When the (310) surface of cubic Al2 Pt1 [Fm-3m, No. 225] is calculated with RPBE//rev-vdW-DF2 (remark: not checked against measurements), the vacuum work function is 4.16 eV.
When the (2 2 -1) surface of Mo1 Si2 (C11b structure, unreconstructed, vicinal to (110), second lowest-energy edge termination in PBEsol at midway chemical potentials, whose least coordinated atom is Si with 5 neighbours, stoichiometric) is calculated with LDA on rescaled PBEsol geometries (remark: not checked against measurements), the vacuum work function is 4.54 eV.
We ran optB88-vdW//rev-vdW-DF2 on the (211) surface of Al3Sc [Pm-3m] (outer planes as cut: AlSc/Al2/AlSc/Al2 at depths of 0.0/0.8/1.7/2.5 Å) (remark: not checked against measurements) and found that its vacuum work function is 4.03 eV.
When the (0001) surface of hexagonal Si2 V1 [P6<sub>2</sub>22, No. 180] is calculated with optB88-vdW//rev-vdW-DF2 (remark: not checked against measurements), the vacuum work function is 4.36 eV. In experiments on Si2 V1 (P6222), the work function is 3.2 eV (298 K).
When the (110) surface of cubic Al1 Ni1 [Pm-3m, No. 221] (without surface reconstruction) is calculated with r²SCAN+rVV10 on rescaled PBEsol geometries (remark: not checked against measurements), the vacuum work function is 4.91 eV. As measured, the (110) surface of Al1 Ni1 (Pm-3m) has a work function of 4.81 eV (CsCl structure (B2), (110) face, photoemission low-energy cutoff).
When the (101) surface of Al3Ti [I4/mmm] (outer planes as cut: Al/Ti/Al/Al at depths of 0.0/0.9/1.8/2.6 Å, axes: 3.8 × 3.8 × 8.6 Å) is calculated with r²SCAN+rVV10//rev-vdW-DF2 (remark: not checked against measurements), the vacuum work function is 4.55 eV.
We ran PBEsol on the O-covered Cu(111) surface at θ = 0.25 ML (remark: the added element's arrangement is assumed) and found that its vacuum work function is 5.77 eV.
We ran LDA on rescaled PBEsol geometries on the (750) surface of cubic Ta [Im-3m, No. 229] (stepped surface with (110) terraces, unreconstructed) (remark: not checked against measurements) and found that its vacuum work function is 4.64 eV. In the lab, Ta (Im-3m) shows a work function of 4.13 eV (mean of literature values).
We ran RPBE//rev-vdW-DF2 on the (210) surface of cubic Al1 Ru1 [Pm-3m, No. 221] (outer planes as cut: Al/Ru/Al/Ru at depths of 0.0/0.7/1.3/2.0 Å) (remark: not checked against measurements) and found that its vacuum work function is 4.17 eV.
When the (111) surface of orthorhombic Ni2 Si1 [Pnma, No. 62] (outer planes as cut: Ni/Si/Si/Ni2 at depths of 0.0/0.6/0.8/1.0 Å, axes: 5.0 × 3.7 × 7.0 Å) is calculated with rev-vdW-DF2 (remark: not checked against measurements), the vacuum work function is 4.87 eV. When Ni2 Si1 (Pnma) is measured, the work function is 4.94 eV.
We ran optB88-vdW//rev-vdW-DF2 on the (102) surface of orthorhombic Pt1 Si1 [Pnma, No. 62] (outer planes as cut: Pt/Si/Pt/Si at depths of 0.0/0.6/0.7/1.0 Å, axes: 5.7 × 3.6 × 6.0 Å) (remark: not checked against measurements) and found that its vacuum work function is 5.01 eV. In experiments on Pt1 Si1 (Pnma), the work function is 5.4 eV (300 K).
We ran rev-vdW-DF2 on the (112) surface of tetragonal Al3 V1 [I4/mmm, No. 139] (axes: 3.8 × 3.8 × 8.3 Å) (remark: not checked against measurements) and found that its vacuum work function is 4.51 eV.